DFT results

According to r2SCAN, BiPSe4 (Cmcm, no. 63) has a mass density of 4.938 g cm⁻³, a mean nearest-neighbour distance of 2.292 Å, a cell parameter a of 9.167 Å, a b of 8.063 Å, a lattice constant c of 10.11 Å and an average first-shell bond length around the Se site of 2.212 Å.
At the MACE-MPA-0 (machine-learned potential) level, MnFe4Co2 (Fmm2, no. 42) shows a formation enthalpy of 0.02 eV per atom.
According to SevenNet-0+D3(BJ) (machine-learned potential), Si2As2O (Cmc21, no. 36) (remark: doubtful: it relaxed to a cell whose proportions differ from the given one's by over 8%) has a Hill shear modulus of 14.10 GPa, a Young's modulus (Voigt–Reuss–Hill average) of 36.52 GPa, a VRH Poisson's ratio of 0.295, a longitudinal sound velocity vl (polycrystalline) of 3.644 km s⁻¹, an isotropic aggregate VS of 1.966 km s⁻¹ and a θD^el of 239.8 K.
According to PBEsol, NiCuAl (I4mm, no. 107) (-1% biaxial strain in the (100) plane) has a calculated VBM–CBM gap of 0.00 eV.
According to PBE, CdGeAs2 (Pmn21) has a V/N of 26.7 Å³/atom.
At the PBE+D3(BJ) level, SnSSe (C2/m, no. 12) (+1% uniaxial strain along [010]) shows an E_strain of 0.728 meV/atom and a longitudinal stress in uniaxial tension (+) or compression (−) of 0.954 GPa.
According to PBE, HfMn6Sn6 (P6/mmm, no. 191) (+1.5% biaxial strain in the (0001) plane) has a DOS near EF (about ±0.4 eV) of 0.582 states/eV per atom, a spin polarization near the Fermi level of -4.43 %, a highest spin moment of any atom of 2.387 μB, an E_strain of 6.096 meV/atom and an average of the two in-plane principal stresses (tension taken as positive) of 3.789 GPa. When unstrained HfMn6Sn6 (P6/mmm) is measured, the ordered moment is 2.18 μB (powder, for Mn, 2 K, neutron diffraction).
According to EAM (force field), FeAl (Pm-3m) (remark: without LO-TO splitting) has an ω_max(Γ) of 268 cm⁻¹.
According to PBEsol, Th2Zn (I4/mcm, no. 140) has a Hill shear modulus of 33.29 GPa, a Young's modulus (Voigt–Reuss–Hill average) of 87.11 GPa, a C11 of 109.4 GPa, a C12 of 56.85 GPa, a C13 of 60.35 GPa and a C33 of 107.3 GPa.
At the r2SCAN level, TiO2 (Pbcn, no. 60) (on the lattice of GeO2) shows a calculated smallest valence-to-conduction band gap at the same k-point of 3.134 eV. Experimentally, unstrained TiO2 (anatase, I41/amd) has a smallest direct gap of 3.5 eV.
At the rSCAN level, B2 NiAl (Pm-3m) shows a C44 of 130.8 GPa, a VRH Poisson's ratio of 0.305, a longitudinal sound velocity vl (polycrystalline) of 6.821 km s⁻¹, an isotropic aggregate VS of 3.614 km s⁻¹ and a θD^el of 529.1 K. Experimentally, it has a C44 of 112 GPa (B2, single crystal, 298 K) and a Poisson's ratio of 0.31 (CsCl type (B2)).
According to r2SCAN, YPt2InBi (P4/nmm, no. 129) has a V/N of 23.4 Å³/atom.